WC gives Sc2O2S (scandium oxysulfide) (space group #164) (-1.5% biaxial strain parallel to (0001)) a cell volume per atom of 13.1 Å³/atom. Experimentally, unstrained Sc2O2S (P63/mmc) has a volume of 13.43 Å³/atom (diffraction). OFR2 gives NbTa2C2N (space group #8) (remark: doubtful: it includes the strain energy of another functional's geometry) a mixing enthalpy with respect to Amm2 Ta2NbN3 and Amm2 Ta2NbC3 of -17.92 meV atom⁻¹. revTPSS predicts that GaPdMg4 (space group #97) has a density of states within about 0.2 eV of the Fermi energy of 0.331 states/eV per atom. BLYP gives AuSbF6 (space group #148) an average electron effective mass of 0.65 m_e. N12 predicts that SnSiO4 (space group I-4) (-2.4% uniaxial strain along [100]) has an E_strain of 1.810 meV atom⁻¹ and an applied uniaxial stress (σ > 0 for tension) of -0.929 GPa. SevenNet-l3i5 (machine-learned potential) gives Hg6CdSe5Te2 (space group #160) (fixed MgHg6Se5Te2 cell) (remark: without LO-TO splitting) a maximum zone-center phonon frequency (no LO-TO splitting) of 178 1/cm. HSE06 gives Co2AlGe2 (space group P-3m1) a theoretical band-gap energy of 0.00 eV. PBEsol gives Pd4TiZrHf6 (space group #107) a polycrystalline longitudinal sound velocity of 4.267 km s⁻¹, a shear sound speed (polycrystalline) of 2.177 km s⁻¹ and a Debye temperature (elastic) of 274.6 K. rev-vdW-DF2 predicts that ZnCdMg2O4 (space group #121) (+2.4% biaxial strain parallel to (001)) has a cell volume per atom of 13.1 Å³/atom. HSE06 gives Na2CdCl4 (space group Cmmm) (on the lattice of Na2MgCl4) a theoretical lowest direct bandgap of 5.416 eV. PBEsol gives Ca4SeSF4 (space group #12) (remark: without LO-TO splitting) a maximum zone-center phonon frequency (no LO-TO splitting) of 319 1/cm. rVV10 predicts that LiI (lithium iodide) (space group #164) (ε_[1-100] = +0.5%, uniaxial) has an E_strain of 0.027 meV atom⁻¹ and an applied uniaxial stress (σ > 0 for tension) of 0.053 GPa. r²SCAN predicts that In3BSbPAs2 (space group Cm) has a cell volume per atom of 25.1 Å³/atom. r²SCAN gives Zr2Ta2SiGe (space group Imma) (+2% biaxial strain in the (001) plane) a cell volume per atom of 18.9 Å³/atom. PBEsol predicts that ZrTiMo2N2 (space group Pm) has a polycrystalline longitudinal sound velocity of 7.355 km s⁻¹, a shear sound speed (polycrystalline) of 4.034 km s⁻¹ and a Debye temperature (elastic) of 574.9 K. TM predicts that AlOs3 (space group #225) has a cell volume per atom of 13.9 Å³/atom. vdW-DF2 predicts that Zn4CdS3Se2 (space group #160) has a formation energy per atom of -0.82 eV/atom. r²SCAN gives MgSrO2 (space group #129) an average electron effective mass of 0.56 m_e. r²SCAN predicts that Cu2PdTi (space group #59) (fixed TiPdAu2 cell) has a theoretical band-gap energy of 0.00 eV. r2SCAN+rVV10 predicts that NbTaTiC3 (space group #99) (fixed VTaNbC3 cell) has a density of states within about 0.4 eV of the Fermi energy of 0.294 states/eV per atom. vdW-DF-cx gives K3BiF6 (space group R3) an elastic stiffness constant C44 of 11.27 GPa, a highest Gamma-point phonon wavenumber of the calculated cell of 427.3 1/cm, a Poisson's ratio (Hill) of 0.357, a polycrystalline longitudinal sound velocity of 3.587 km s⁻¹, a shear sound speed (polycrystalline) of 1.693 km s⁻¹ and a Debye temperature (elastic) of 210.3 K. MACE-MPA-0 (machine-learned potential) predicts that TiAu4Al (space group Cmmm) has a G_Hill of 50.90 GPa, a polycrystalline Young's modulus (Hill) of 138.2 GPa, a Poisson's ratio (Hill) of 0.358, a polycrystalline longitudinal sound velocity of 4.031 km s⁻¹, a shear sound speed (polycrystalline) of 1.898 km s⁻¹ and a Debye temperature (elastic) of 247.8 K. r²SCAN predicts that TiCu3LiSe4 (space group #215) has a theoretical band-gap energy of 1.47 eV. Measurements on it find a band gap of 1.86 eV (powder, diffuse reflectance). PBEsol predicts that ZnRuY (space group #187) has a lowest q = 0 optical phonon frequency ν_opt (minus sign if imaginary) of 103.4 1/cm.